{"compound": "rocksalt lanthanum antimonide", "method": "PET-OMAD-S (machine-learned potential)", "cell volume per atom [Å3/atom]": 34.1, "observed": "volume = 34.35 Å³/atom (diffraction)"}
{"compound": "diamond (carbon)", "method": "GFN1-xTB (tight binding)", "cell volume per atom [Å3/atom]": 5.6, "observed": "volume = 5.67 Å³/atom (293 K, diffraction)"}
{"compound": "AlBP₂", "space_group": "P3m1, No. 156", "method": "PBE", "cell volume per atom [Å3/atom]": 16.1}
{"compound": "C₃HfV₄", "space_group": "P6₃/mmc, No. 194", "method": "GFN1-xTB (tight binding)", "remark": "doubtful: it relaxed to a cell whose proportions differ from the given one's by over 8%", "cell volume per atom [Å3/atom]": 10.8}
{"compound": "Ir₂NiPd₃Si₃", "space_group": "Pm, No. 6", "method": "r2SCAN", "cell volume per atom [Å3/atom]": 13.6}
{"compound": "PbSb₄Te₇", "space_group": "P3̄m1, No. 164", "method": "r2SCAN+rVV10", "cell volume per atom [Å3/atom]": 32.9}
{"compound": "AlC₂Cr₄Ga", "space_group": "P6̄m2, No. 187", "method": "LDA", "cell volume per atom [Å3/atom]": 10.5}
{"compound": "GaInO₆Sc₂", "space_group": "P3̄m1, No. 164", "method": "MACE-MPA-0+D3(BJ) (machine-learned potential)", "cell volume per atom [Å3/atom]": 12.4}
{"compound": "Li₂O₆TiW", "space_group": "R3, No. 146", "method": "PBE", "cell volume per atom [Å3/atom]": 10.3}
{"compound": "CuGaLa₄O₈", "space_group": "C2/m, No. 12", "method": "PBEsol", "cell volume per atom [Å3/atom]": 13.8}
{"compound": "CdPbSe₂", "space_group": "R3̄m, No. 166", "system": "+3% biaxial strain in the (0001) plane", "method": "PBE", "cell volume per atom [Å3/atom]": 27.4}
{"compound": "N₄Ti₃Zr", "space_group": "Cmmm, No. 65", "system": "-1.6% biaxial strain in the (001) plane", "method": "r2SCAN", "cell volume per atom [Å3/atom]": 10.0}
{"compound": "NaCl-type hafnium carbide", "method": "RPBE", "cell volume per atom [Å3/atom]": 12.8}
{"compound": "C₂MoW", "space_group": "Pmm2, No. 25", "system": "-0.8% uniaxial strain along [010]", "method": "PBEsol", "cell volume per atom [Å3/atom]": 10.2}
{"compound": "Co₃NiSi₈", "space_group": "I4/mmm, No. 139", "system": "+1.5% uniaxial strain along [110]", "method": "GFN1-xTB (tight binding)", "cell volume per atom [Å3/atom]": 13.9}
{"compound": "MoCo", "space_group": "P4/mmm", "method": "PET-OMat-S (machine-learned potential)", "cell volume per atom [Å3/atom]": 13.3}